When grattarolaite (Fe3PO7) (-2.25% biaxial strain in (0001), no Poisson relaxation) is calculated with HSEsol (remark: not the ground state), the maximum site-projected spin moment is 3.924 μB. Experiment gives unstrained Fe3PO7 (rhombohedral, non-centrosymmetric, R3m) an ordered moment of 4.3 μB (powder, for Fe).
We ran DFT (PBE) on the manganese copper telluride MnCuTe2 (space group P-3m1) and found that its E_form is -0.06 eV/atom.
We ran DFT (PBE) on simple cubic Bi (space group Pm-3m) and found that its bulk elastic modulus is 46 GPa. When Bi (trigonal, R-3m) is measured, the bulk modulus is 32.7 GPa (single crystal, 295 K, Reuss value from single-crystal elastic constants).
When Ni2GeSi (space group P2_1/m) (+1.6% biaxial strain parallel to (100)) is calculated with DFT-LDA, the average DOS within approximately ±0.2 eV of the Fermi level is 0.312 states/eV per atom.
When VMnAs2Br2 (space group Pm) (P = 1.5 GPa) is calculated with DFT (PBE), the theoretical band gap is 0.00 eV.
We ran DFT (PBE) on the strontium cobalt phosphide SrCo9P5 (space group P6_3/mmc) and found that its E_form is -0.64 eV/atom.
When the Mg-Co-Sn compound MgCo6Sn6 (space group P6/mmm) is calculated with SCAN (remark: doubtful: it includes the strain energy of another functional's geometry), the E_form is 0.05 eV/atom.
When Si (space group C2/m) is calculated with PET-OMAD-S (machine-learned potential), the elastic-constant Debye temperature TD is 553.2 K. Measurements on Si (diamond, Fd-3m) find a Debye temperature of 658 K (below 4 K).